Computed values

Q: What does DD-r2SCANH give for MgHgO₂ (space group R3̄m)?
A: The calculated widest DOS gap near the Fermi level EF is 4.219 eV and the calculated HOMO-LUMO gap is 4.219 eV.

Task: estimate the PBE0 result for a neutral Ga vacancy (site 1 of 8) in Ga8Se3S5 (space group P1) (32-atom cell) (remark: doubtful: the k-mesh, or the interpolation on it, may be too coarse).
Answer: calculated widest DOS gap near the Fermi level EF 1.389 eV and calculated HOMO-LUMO gap 0.346 eV

Q: What does TASK give for a Sb-on-Po substitution in NaLiPo (space group P4/nmm) (1 in 8)?
A: The calculated widest DOS gap near the Fermi level EF is 3.050 eV and the calculated HOMO-LUMO gap is 0.000 eV.

Task: estimate the RS-DDH result for a Be-on-Mg substitution in pyrite-type MgO₂ (1 in 16).
Answer: calculated widest DOS gap near the Fermi level EF 8.379 eV and calculated HOMO-LUMO gap 8.379 eV
Measurements on MgO2 (Pa-3) find an optical gap of 4.41 eV (nanostructure, UV-Vis absorption).

Q: What does GGA-PBEsol give for neutral Cu at an interstitial site in Mg₂Cd₂ZnTe₅ (space group Cm) (40-atom cell)?
A: The calculated widest DOS gap near the Fermi level EF is 0.819 eV and the calculated HOMO-LUMO gap is 0.000 eV.

Q: What does HSE give for a Te-on-P substitution in Sr₂ZnPBi (space group Cmc2₁) (16.7% Te)?
A: The calculated widest DOS gap near the Fermi level EF is 0.318 eV and the calculated HOMO-LUMO gap is 0.000 eV.

Q: What does r²SCAN give for a S-on-N substitution (site 3 of 3) in Sc₃Al₂N₅ (space group R3̄m) (1 in 20)?
A: The calculated widest DOS gap near the Fermi level EF is 0.911 eV and the calculated HOMO-LUMO gap is 0.000 eV.

Q: What does optB88-vdW give for NaLiSiH₆ (space group P312)?
A: The calculated widest DOS gap near the Fermi level EF is 2.462 eV and the calculated HOMO-LUMO gap is 2.462 eV.

Task: estimate the WC result for Sr₃CaO₄ (space group Cmmm).
Answer: calculated widest DOS gap near the Fermi level EF 3.156 eV and calculated HOMO-LUMO gap 3.156 eV

Q: What does HSE give for In substituting for Zn (site 4 of 4) in Mg4Zn4S5Se3 (space group P3m1) (1 in 12) (remark: doubtful: a missing or small moment may come from starting with too little spin, or none)?
A: The calculated widest DOS gap near the Fermi level EF is 2.396 eV, the calculated HOMO-LUMO gap is 0.000 eV, the net magnetic moment of the simulation cell (spin only) is 0.000 μB and the largest on-site spin moment is 0.000 μB.

Q: What does HSE give for a N-on-O substitution (next to 3 Nb) in TaNbO₅ (space group P2₁/m) (5% N)?
A: The calculated widest DOS gap near the Fermi level EF is 1.759 eV, the calculated HOMO-LUMO gap is 1.759 eV, the net magnetic moment of the simulation cell (spin only) is 1 μB and the largest on-site spin moment is 0.570 μB.

Q: What does mBEEF give for K₂NaBi (space group P6₃/mmc)?
A: The calculated widest DOS gap near the Fermi level EF is 0.379 eV and the calculated HOMO-LUMO gap is 0.379 eV.

Q: What does r2SCANh give for Ni substituting for Li (next to 3 Bi) in Li2Ba2SbBi (space group P-6m2) (1 in 8) (remark: doubtful: the run may have ended in a false, metastable or unconverged electronic or spin state)?
A: The calculated widest DOS gap near the Fermi level EF is 0.264 eV, the calculated HOMO-LUMO gap is 0.000 eV, the net magnetic moment of the simulation cell (spin only) is 1 μB and the largest on-site spin moment is 0.778 μB.

Q: What does mBEEF give for a Sb-on-Te substitution in Cd₃HgSe₂Te₂ (space group Cmm2) (1 in 8)?
A: The calculated widest DOS gap near the Fermi level EF is 0.365 eV and the calculated HOMO-LUMO gap is 0.000 eV.

Q: What does M11 give for the neutral S vacancy in Pd₃NiS₄ (space group P4₂/m) (32-atom cell) (remark: doubtful: the run may have ended in a false, metastable or unconverged electronic or spin state)?
A: The calculated widest DOS gap near the Fermi level EF is 0.783 eV and the calculated HOMO-LUMO gap is 0.000 eV.

Task: estimate the rev-vdW-DF2 result for Ta₂O₅ (space group Cmmm).
Answer: calculated widest DOS gap near the Fermi level EF 2.202 eV and calculated HOMO-LUMO gap 2.202 eV
Experimentally, Ta2O5 (phase not stated) has a band gap of 3.9 eV.

Q: What does HSE12s give for the neutral Se vacancy in a sheet of Mg₂SeI₂ (35-atom cell) (remark: doubtful)?
A: The calculated widest DOS gap near the Fermi level EF is 1.763 eV.

Task: estimate the HSE result for Te substituting for Mg in MgC2 (space group P42/mnm) (12.5% Te).
Answer: calculated widest DOS gap near the Fermi level EF 1.440 eV and calculated HOMO-LUMO gap 1.440 eV

Task: estimate the TASK result for Rb substituting for Cs in Cs2PdCl4 (space group P4/mmm) (25% Rb) (remark: doubtful: the result may have an error that comes from the set-up or the analysis).
Answer: calculated widest DOS gap near the Fermi level EF 3.959 eV

Task: estimate the HSE result for Ti₂VO₆ (space group P4₂/mnm) (remark: doubtful).
Answer: calculated widest DOS gap near the Fermi level EF 2.231 eV

Task: estimate the HSE result for Zn₃Mo₂O₉ (space group P2₁/m).
Answer: calculated widest DOS gap near the Fermi level EF 4.475 eV and calculated HOMO-LUMO gap 4.475 eV

Task: estimate the TM result for InAl₃As₂Sb₂ (space group P4̄m2).
Answer: calculated widest DOS gap near the Fermi level EF 1.102 eV and calculated HOMO-LUMO gap 1.102 eV

Q: What does MVS give for In₆AlPSb₆ (space group P1)?
A: The calculated widest DOS gap near the Fermi level EF is 1.594 eV and the calculated HOMO-LUMO gap is 1.594 eV.

Q: What does HSE give for a Bi-on-Te substitution in Cu₂HgGeS₃Te (space group Cm) (1 in 4)?
A: The calculated widest DOS gap near the Fermi level EF is 0.299 eV.